1. TiAl3-type NbGa3: r²SCAN atomic volume 15.7 Å^3/atom [experimental value: volume = 15.69 Å³/atom (diffraction)]
2. Al1 Ge1 La1 O6 Ti1 in F-43m, cubic, in the LaSnAlTiO6 lattice: LDA theoretical direct gap Eg,dir 2.599 eV
3. La1 Na1 O6 Zr2 in I-42m, tetragonal: PBE ΔE (vs. Imm2 phase) 16.50 meV/atom
4. Bi1 Sb1 Se3, 2D sheet, biaxial in-plane strain ε = +1.5%: PET-OMAD-S+D3(BJ) (machine-learned potential) lowest q = 0 optical phonon frequency ν_opt (minus sign if imaginary) 45.88 1/cm